DFT results

DFT-r2SCAN predicts that triclinic Na₂H₆SeSO₁₀ (space group P1) has a lowest optical-branch frequency at the BZ center (negative for an imaginary mode) of 53.69 1/cm, a mean electronic dielectric constant ε_∞ of 2.228 and a n_∞ (orientational average) of 1.493.
PET-OMAD-S (machine-learned potential) predicts that cubic ordered CdTe₀.₇₅Se₀.₂₅ (space group P4̄3m) ((111) in-plane biaxial strain of -3%) has a lowest optical-branch frequency at the BZ center (negative for an imaginary mode) of 27.46 1/cm.
DFT-PBE predicts that trigonal Zr₂NbO₆ (space group P3̄m1) ((0001) in-plane biaxial strain of +2%) has a DOS within ~0.2 eV of E_F of 0.662 states/eV per atom and a direction-averaged in-plane stress σ_ip (positive for tension) of 4.937 GPa.
DFT (LDA) gives Zr2TiN3 (space group C2/m) a DOS within ~0.4 eV of E_F of 0.347 states/eV per atom.
DFT-PBEsol gives a sheet of HfNbS4 (-1.2% uniaxial strain along a shortest lattice vector) an in-plane strain perpendicular to the loading direction of 0.237 %.
r2SCAN+D3(BJ) gives orthorhombic W₂TiMoSe₈ (space group Pmm2) ((010) in-plane biaxial strain of +2%) a cell volume per atom of 21.5 A^3/atom.
DFT-PBE predicts that orthorhombic ordered Ni₂In₀.₄Al₀.₆ (space group Pnnm) has a total magnetic moment per atom of 0.00 Bohr magnetons per atom.
DFT-PBE gives orthorhombic Pb₂HgSe₃ (space group Immm) (remark: doubtful) a DOS within ~0.2 eV of E_F of 0.093 states/eV per atom.
DFT-PBEsol predicts that Pb2TiHfO6 (space group Amm2) (at 3 GPa) has a calculated band gap of 2.24 eV.
DFT-PBEsol gives orthorhombic FePt₂Ni (space group Pmmm) a length of lattice vector a of 2.680 Å, a lattice parameter b of 3.633 Å, a lattice parameter c of 5.388 Å, a density of 15.98 g/cc and an average nearest-neighbor distance of 2.626 Å. Experimentally, FePt2Ni (ferronickelplatinum, P4/mmm) has a density of 15.39 g/cm³ (calculated from X-ray cell).
PBE+D3(BJ) gives monoclinic chromium difluoride (space group P2₁/c) ((100) in-plane biaxial strain of +1.2%) a longest F bond length in the first coordination shell of 1.996 Å and a strain perpendicular to the (100) plane of -1.713 %.
DFT-PBEsol predicts that delta-MoN (space group P63mc) (-1.5% uniaxial strain along [0001]) has a cell volume per atom of 9.8 A^3/atom. Measurements on unstrained MoN (P63mc) find a volume of 10.01 Å³/atom (diffraction).
AM05 gives cubic cadmium selenide (space group F4̄3m) (remark: without LO-TO splitting) a maximum zone-center phonon frequency (no LO-TO splitting) of 172 1/cm. When CdSe (F-43m) is measured, the zone-centre TO phonon is 169 cm⁻¹ (zincblende, 300 K).
CHGNet 0.3.0+D3(BJ) (machine-learned potential) predicts that rhombohedral KYS₂ (space group R3̄m) (1 GPa) (remark: without LO-TO splitting) has a maximum zone-center phonon frequency (no LO-TO splitting) of 237 1/cm.
DFT-r2SCAN gives zinc-blende AlP (space group F-43m) (remark: without LO-TO splitting) a maximum zone-center phonon frequency (no LO-TO splitting) of 439 1/cm. Experimentally, it has a zone-centre TO phonon of 439 cm⁻¹ (sphalerite, 298 K).
MACE-MPA-0 (machine-learned potential) predicts that tetragonal WCoSi₂ (space group P4/mmm) has an elastic stiffness c11 of 183.7 GPa, an elastic stiffness c12 of 209.8 GPa, an elastic stiffness c13 of 214.1 GPa, an elastic stiffness c33 of 435.6 GPa and an elastic stiffness c44 of 69.24 GPa.